| formula | symmetry | experiment | functional | remark | E_form [eV/atom] |
|---|---|---|---|---|---|
| Hf3Si2 | P4/mbm | - | hybrid DFT (HSE06) | doubtful: it includes the strain energy of another functional's geometry | -0.9 |
| Ba2RaAl3Si3H3 | R3 | - | PET-MAD-S 1.6 (machine-learned potential) | - | -0.5 |
| La4RuCu3 | No. 25 | - | DFT (r2SCAN) | - | -0.2 |
| Pb4Se3Te | No. 44 | - | DFT (PBEsol) | - | -0.5 |
| Mg2ZnO3 | No. 36 | - | PBEsol+D3(BJ) | doubtful: it includes the strain energy of another functional's geometry | -2.3 |
| Y2IrSi2 | No. 12 | - | vdW-DF-cx | doubtful: it includes the strain energy of another functional's geometry | -1.0 |
| Zn5HgTe6 | No. 157 | - | MACE-MPA-0+D3(BJ) (machine-learned potential) | - | -0.3 |
| CsKMgPb | No. 11 | - | LAK | doubtful: it includes the strain energy of another functional's geometry | -0.2 |
| Ca3Pd2Au7 | C2/m | - | PET-MAD-S 1.6 (machine-learned potential) | - | -0.6 |
| Cu8Li3Zn3 | No. 12 | - | DFT (r2SCAN) | - | -0.1 |
| SbVO4 | I41/a | - | DFT (r2SCAN) | - | -2.0 |
| Ti2RuCoSi2 | No. 31 | - | DFT (r2SCAN) | - | -0.8 |
| dilanthanum trisulfide | No. 70 | La2.667S4 (alloy, I-43d): formation enthalpy -1573 kJ/mol, or -2.446 eV/atom (experimental value quoted from earlier thermochemical work) | DFT (PBEsol) | - | -2.1 |
| CrAlSe3 | No. 36 | - | vdW-DF-cx | doubtful: it includes the strain energy of another functional's geometry | -0.7 |
| Hf3Ti3GeSi2 | No. 189 | - | vdW-DF2 | doubtful: it includes the strain energy of another functional's geometry | -0.5 |
| BaSnGe | P2/c | - | DFT (r2SCAN) | - | -0.6 |
| SnC6Si | I-4 | - | hybrid DFT (HSE06) | - | 0.8 |
| Mg2LaPd | No. 63 | - | SevenNet-l3i5 (machine-learned potential) | - | -0.5 |
| Hf5ZrCu10 | I4mm | - | DFT (r2SCAN) | - | -0.1 |
| K2SrZn2S4 | No. 12 | - | SevenNet-0+D3(BJ) (machine-learned potential) | - | -1.4 |
| Cd5STe4 | R3m | - | DFT (PBEsol) | - | -0.4 |
| VCr3 | No. 63 | - | r2SCAN+rVV10 | - | 0.1 |
| CaMg2Tl4Al2 | No. 12 | - | WC | - | -0.1 |
| SrLaIr2Ge4 | No. 38 | - | PET-OMAD-S (machine-learned potential) | - | -0.7 |
| Sc5RhAu4 | No. 123 | - | r2SCAN+SOC | doubtful: it includes the strain energy of another functional's geometry | -0.9 |
| gersdorffite-Pca21 (nickel arsenide sulfide) | - | - | DFT (PBEsol) | - | -0.4 |
| BaSr3Sb4H4 | No. 1 | - | DFT (PBEsol) | - | -0.6 |
| Cu4Al4S4Te3Se | No. 6 | - | PET-MAD-S 1.6 (machine-learned potential) | - | -0.7 |
| Cs2Ca2H2ClF3 | Fmmm | - | DFT (PBEsol) | - | -2.3 |
| Cs2KRbCa4Bi4 | No. 107 | - | DFT-LDA | - | -0.8 |
| IrRh2Co4 | C2/m | - | hybrid DFT (HSE06) | doubtful: it includes the strain energy of another functional's geometry | -0.1 |
| alpha-lithium magnesium nitride | No. 216 | - | DFT (r2SCAN) | - | -0.8 |